{"formula": "CrNbS₄", "sg": "Cmmm, No. 65", "xc": "DFT (LDA)", "magnetic moment [μB/atom]": 0.38}
{"formula": "Ga3PAs2", "sg": "Pmm2", "xc": "r2SCAN+D3(BJ)", "remark": "doubtful: it includes the strain energy of another functional's geometry", "formation energy per atom [eV/atom]": -0.46}
{"formula": "WSnS₃Se", "sg": "P3m1, No. 156", "case": "-2% biaxial strain in the (0001) plane", "xc": "vdW-DF-cx", "density of states N(E) averaged over approximately EF ± 0.2 eV [states/eV per atom]": 0.314}
{"formula": "tetragonal BaTiO₃", "sg": "P4mm, No. 99", "case": "+1% uniaxial strain along [100]", "experiment": "unstrained BaTiO3 (P4mm): volume 12.86 Å³/atom (diffraction)", "xc": "rigid-ion Morse (force field)", "remark": "doubtful", "volume per atom [Å³ per atom]": 12.9}
{"formula": "defect chalcopyrite HgGa₂S₄", "case": "+1.5% biaxial strain in the (001) plane, other dimensions held", "xc": "MACE-MPA-0 (machine-learned potential)", "energy relative to the unstrained structure [meV atom⁻¹]": 2.632, "direction-averaged in-plane stress σip (positive for tension) [GPa]": 1.129}
{"formula": "ordered W₀.₅Mo₀.₅O₃", "sg": "C2/m, No. 12", "xc": "DFT (PBE)", "formation energy per atom [eV/atom]": -1.98}
{"formula": "CoNi₂Si₆", "sg": "Immm, No. 71", "case": "+3% biaxial strain in the (001) plane", "xc": "DFT (LDA)", "volume per atom [Å³ per atom]": 12.9}
{"formula": "Cd₂HgF₆", "sg": "Immm, No. 71", "case": "-2% biaxial strain in the (100) plane", "xc": "DFT (LDA)", "volume per atom [Å³ per atom]": 12.7}
{"formula": "ScGaO₃", "sg": "R3̄, No. 148", "xc": "SevenNet-0 (machine-learned potential)", "bulk modulus B0 [GPa]": 190}
{"formula": "NbWMo₂S₅Se₃", "case": "free-standing 2D crystal", "xc": "DFT (PBE)", "length of lattice vector a [Å]": 3.286, "unit-cell parameter b [Å]": 11.37, "average nearest-neighbor distance [Å]": 2.451, "thickness d from the bottommost to the topmost atom [Å]": 3.474, "d_min(Mo–first shell) [Å]": 2.416, "longest Mo–neighbour distance in the first coordination sphere [Å]": 2.563}
{"formula": "Zr₃NbTi₄Si₈", "sg": "Pmm2, No. 25", "xc": "revPBE", "formation energy per atom [eV/atom]": -0.48}
{"formula": "H₄AsF", "sg": "P6₃mc, No. 186", "xc": "DFT (PBEsol)", "remark": "doubtful", "theoretical density [g/cm^3]": 1.084, "length of lattice vector a [Å]": 6.026, "c [Å]": 9.547}